Q: What does r2SCAN+rVV10 give for Au1 Nb1 Sb1 Te4 (space group R3m)?
A: The volume per atom is 28.0 Å³/atom.

Task: estimate the DFT (r2SCAN) result for Ag3 Al2 La3 (space group P2_1/m).
Answer: volume per atom 25.2 Å³/atom

Task: estimate the DFT (r2SCAN) result for C1 Cr2 Mg1 (space group P6_3/mmc).
Answer: volume per atom 13.4 Å³/atom

Task: estimate the DFT (r2SCAN) result for CaCo2AlSi2 (space group Amm2).
Answer: volume per atom 14.9 Å³/atom

Q: What does DFT (r2SCAN) give for As1 Cu2 K1 Mn2 Se2 (space group P4mm)?
A: The volume per atom is 20.7 Å³/atom.

Q: What does r2SCAN+rVV10 give for CdSn2As2 (space group I41/amd)?
A: The volume per atom is 29.6 Å³/atom.

Q: What does DFT (r2SCAN) give for Sr2NiN2 (space group I4/mmm)?
A: The volume per atom is 18.1 Å³/atom.

Q: What does HSEsol give for Ba1 Hf1 O6 Sr1 Ti1 (space group F-43m)?
A: The volume per atom is 12.9 Å³/atom.

Q: What does r2SCAN+rVV10 give for F2 Mg1 (space group P-31m) (without spin polarization)?
A: The volume per atom is 10.6 Å³/atom.
In the lab, F2 Mg1 (P42/mnm) shows a volume of 10.87 Å³/atom (diffraction).

Q: What does DFT (r2SCAN) give for Sr5P2O2 (space group Pmn21)?
A: The volume per atom is 26.3 Å³/atom.

Task: estimate the r2SCAN+rVV10 result for Al1 Bi1 V3 (space group R3m).
Answer: volume per atom 18.4 Å³/atom

Task: estimate the r2SCAN+rVV10 result for Co1 Mg1 Se3 (space group C2/m).
Answer: volume per atom 19.5 Å³/atom